Computed values

* Ti2RuSeS2 (#5): DFT-PBE (remark: doubtful: it includes the strain energy of another functional's geometry) formation energy -0.8 eV/atom
* RbTlF4 (#127): DFT-PBE electron effective mass 0.58 m_e
* Mg2MoN2F (P-6m2): PET-MAD-S 1.6 (machine-learned potential) volume 11 Å³/atom
* SrHg (#221): DFT-PBE (remark: without LO-TO splitting) highest zone-center phonon 81 cm-1
* Ta2WMo2 (#107), (001)-plane biaxial strain: +1.5%: DFT-PBE density of states within about 0.2 eV of the Fermi level 0.519 states/eV per atom, energy relative to the unstrained cell 10.34 meV/atom, mean in-plane stress, positive in tension 6.503 GPa
* BaSrNiAsO6 (#129): DFT-PBEsol energy relative to the F-43m order -11.04 meV/atom
* GeBiGaS4 (#119), under 1 GPa pressure: DFT-PBE change in volume -1.919 %
* TiWO5 (I4mm), at 20 GPa: DFT-PBE calculated band gap 1.0 eV
* 2H-gallium(III) antimonide, (0001)-plane biaxial strain: -1%: DFT-PBEsol strain normal to the (0001) plane 0.363 %
* Ag5CuSn2 (#25): PW91 density of states within about 0.2 eV of the Fermi level 0.290 states/eV per atom
* MgZnSiO4 (Imma), -2.4% uniaxial strain along [010]: MACE-MPA-0 (machine-learned potential) energy relative to the unstrained cell 4.042 meV/atom, uniaxial stress, positive in tension -5.527 GPa
* rock salt sodium bromide (#225): DFT-PBEsol mean electronic relative permittivity 2.939, long-wavelength refractive index (mean over directions) 1.714, birefringence (extraordinary less ordinary index) 0.000 [experimental value: electronic permittivity 2.6 (table mostly at 300 K), refractive index 1.6412 (at 589.3 nm)]
* ordered PbS0.4Se0.4Te0.2 (#166): PET-OMat-S (machine-learned potential) volume 30 Å³/atom
* CuSnO2 (#99): DFT (LDA) (remark: doubtful: it relaxed to a cell whose proportions differ from the given one's by over 8%) volume 14 Å³/atom
* Cd3Hg3S4Se2 (Cm), +0.8% uniaxial strain along [100]: SevenNet-0 (machine-learned potential) energy relative to the unstrained cell 0.214 meV/atom, uniaxial stress, positive in tension 0.310 GPa
* antiperovskite Mn3GaC (Pm-3m): DFT-PBE density of states within about 0.2 eV of the Fermi level 0.828 states/eV per atom, spin polarisation near the Fermi level -39.20 %, largest spin moment on one atom 1.294 μB [experimental value: ordered moment 1.54 μB (powder, for Mn, 150 K, neutron diffraction)]
* Hf2ZrS2Se4 (Cm), at 2 GPa: PBE+D3(BJ) volume 22 Å³/atom
* ordered InGa0.5Al0.5Se3 (#146): SevenNet-l3i5 (machine-learned potential) (remark: without LO-TO splitting) highest zone-center phonon 238 cm-1
* Fe3CoMn3 (#8), (100)-plane biaxial strain: -0.5%: DFT-PBE (remark: doubtful) calculated band gap 0.0 eV
* LuIn3 (#221), same cell size and shape as LaIn3: DFT-PBE bulk modulus 29 GPa
* ordered Cd0.5Hg0.5Se (#156), (11-20)-plane biaxial strain: -3%: Stillinger-Weber (force field) lowest optical phonon at the zone centre (negative if imaginary) 58.26 cm⁻¹
* fluorite calcium difluoride, (001)-plane biaxial strain: +2%: PET-OMat-S+D3(BJ) (machine-learned potential) energy relative to the unstrained cell 5.959 meV/atom, mean in-plane stress, positive in tension 3.396 GPa
* Sr2TiSnO6 (#87), [110] axis strained uniaxially by +3%: DFT-PBE energy relative to the unstrained cell 7.175 meV/atom, uniaxial stress, positive in tension 5.904 GPa
* alpha-calcium metal, [001] axis strained uniaxially by -1%: RPBE volume 44 Å³/atom [experimental value: unstrained Ca (Fm-3m): volume 43.93 Å³/atom (298 K, diffraction)]
* ordered Nb0.8Ta0.2N (#139): PET-OMat-S (machine-learned potential) shear modulus (Hill average) 87.27 GPa, Young's modulus (Hill average) 237.9 GPa, elastic constant C11 444.2 GPa, elastic constant C12 327.9 GPa, elastic constant C13 145.8 GPa, elastic constant C33 489.6 GPa
* RuNiGeSi (#6): DFT (LDA) density 8.394 g/cm³, mean distance to the nearest neighbour 2.335 Å, lattice constant a 5.605 Å, lattice constant b 3.046 Å, lattice constant c 6.036 Å, β of the conventional cell 90.61 °
* InAl6Sb5As2 (#44): DFT-PBEsol hole mass (harmonic mean over directions) 0.155 m_e
* Na2HgSiO4 (C2221): LAK (remark: doubtful) hole mass (harmonic mean over directions) 3.131 m_e
* RuNbO4 (#65), [010] axis strained uniaxially by -1.2%: DFT-PBEsol longest distance from Ru to its first shell of neighbours 1.994 Å, mean transverse strain 0.206 %
* BeCl2 (P-3m1), -1.6% uniaxial strain along [1-100]: r²SCAN+rVV10 calculated band gap 6.3 eV
* ordered PbS0.5Se0.5 (#166): AM05 calculated smallest direct gap 0.478 eV [experimental value: PbS0.5Se0.5 (alloy, Fm-3m): band gap 0.33 eV (300 K)]
* TiGe2TaO6 (Fm-3m): AM05 calculated band gap 0.0 eV